Computed values

## SnGeN2 in Ima2, (010) surface, 7.8 Å film
PBEsol results
ionization potential (IP): 4.72 eV

## (10-10)-oriented hexagonal gallium phosphide surface, 13.5 Å film
PBE results
ionization potential (IP): 5.22 eV
observed: GaP (F-43m): ionisation energy = 6.05 eV

## (11-20)-oriented InAlAsSb surface in R3m, 8.7 Å film
PBE results
ionization potential (IP): 4.91 eV

## MoSTe in Cm, 2D form, 2 layers
PBE0@PBE results
remark: doubtful
ionization potential (IP): 5.01 eV

## rutile SnO2 in P42/mnm, (100) surface, 11.9 Å film
revPBE results
ionization potential (IP): 7.72 eV
observed: SnO2 (P42/mnm): ionisation energy = 8.6 eV

## (0001)-oriented alpha-quartz silica surface, 10.9 Å film
PBEsol results
ionization potential (IP): 8.39 eV
observed: SiO2 (amorphous): ionisation energy = 9.4 eV

## (11-20)-oriented AlBNAs surface in R3m, 9.8 Å film
PBEsol results
ionization potential (IP): 4.71 eV

## TiO2 in P6222, (10-11) surface, 7.8 Å film
HSEsol results
ionization potential (IP): 9.03 eV
observed: TiO2 (anatase, I41/amd): ionisation energy = 7.3 eV (valence band maximum relative to vacuum)

## (111)-oriented vacancy-ordered double perovskite cesium tin(IV) iodide surface, 6.7 Å film
PBEsol+D3(BJ) results
ionization potential (IP): 5.70 eV
observed: Cs2SnI6 (Fm-3m): ionisation energy = 5.94 eV (powder, 300 K, UPS)

## ordered SnS1.5Se0.5 in Pm, 2D form, 4 layers
PBE+D3(BJ) results
remark: doubtful
ionization potential (IP): 6.35 eV

## Sb3AsN4, 2D form
LDA results
remark: doubtful: it relaxed to a cell whose proportions differ from the given one's by over 8%
ionization potential (IP): 4.90 eV

## InScAl2O6 in P21/c, (010) surface, 7.7 Å film
HSE06 results
ionization potential (IP): 7.41 eV

## (100)-oriented ordered InAs0.5Sb0.5 surface in Pmn21, 6.8 Å film
HSEsol results
ionization potential (IP): 5.20 eV

## (100)-oriented SnCO4 surface in I-4, 9.7 Å film
PBE results
ionization potential (IP): 8.27 eV

## Hg2GeO4 in Fddd, 2D form, 2 layers
PBE+D3 results
ionization potential (IP): 6.73 eV

## ZrGeO4 (zirconium germanate) in Cmmm, (010) surface plane, 13.5 Å film
r2SCAN results
ionization potential (IP): 7.66 eV

## (100)-oriented InAl2PAs2 surface in I-4m2, 6.1 Å film
LDA results
ionization potential (IP): 5.32 eV

## Bi2O2S (bismuth oxysulfide) in I4/mmm, (100) surface plane, 7.6 Å film
LDA results
ionization potential (IP): 5.21 eV

## InGaZnO4 in R3m, (11-20) surface, 4.9 Å film
r2SCAN+D3(BJ) results
remark: doubtful: the cells may differ in a second way, such as a distortion that only some of them made, so their differences needn't come from the stated change
ionization potential (IP): 5.93 eV

## ordered HfSe0.75S1.25 in Cm, 2D form, 2 layers
LDA results
ionization potential (IP): 6.05 eV

## (001)-oriented B1 yttrium nitride surface, 7.4 Å film
LDA results
ionization potential (IP): 3.51 eV

## Li2NbBiO6 in R-3, (11-20) surface, 7.8 Å film
PBE results
ionization potential (IP): 6.98 eV

## (11-20)-oriented BaTlSiH surface in P3m1, 6.8 Å film
LDA results
ionization potential (IP): 3.97 eV

## antifluorite Mg2Ge in Fm-3m, (111) surface, 7.3 Å film
r2SCAN results
ionization potential (IP): 3.42 eV

## chalcopyrite CuInSe2 in I-42d, (110) surface, 4.1 Å film
HSE06 results
ionization potential (IP): 5.94 eV
observed: CuInSe2 (I-42d): ionisation energy = 5.65 eV (single crystal, (011) face, photoelectron spectroscopy)

## (110)-oriented c-boron nitride surface, 16.7 Å film
LDA results
ionization potential (IP): 6.95 eV

## (10-11)-oriented hexagonal lanthanum oxysulfide surface, 9.3 Å film
PBEsol results
ionization potential (IP): 4.87 eV

## NaNbO3, (10-11) film, about 9 Å thick, with Se for the outermost O
PBE results
ionization potential (IP): 6.22 eV

## ordered Hf0.8Zr0.2S2 in C2/m, 2D form, 2 layers
PBE+D3(BJ) results
ionization potential (IP): 6.32 eV

## zinc-blende AlAs in F-43m, (110) surface, 10.0 Å film
r2SCAN results
ionization potential (IP): 5.63 eV
observed: AlAs (F-43m): ionisation energy = 6 eV

## (11-20)-oriented HfSiC2 surface in R3m, 6.6 Å film
PBEsol results
ionization potential (IP): 3.86 eV

## SiP (silicon phosphide) in C2/m, 2D form, 3 layers
LDA results
ionization potential (IP): 5.37 eV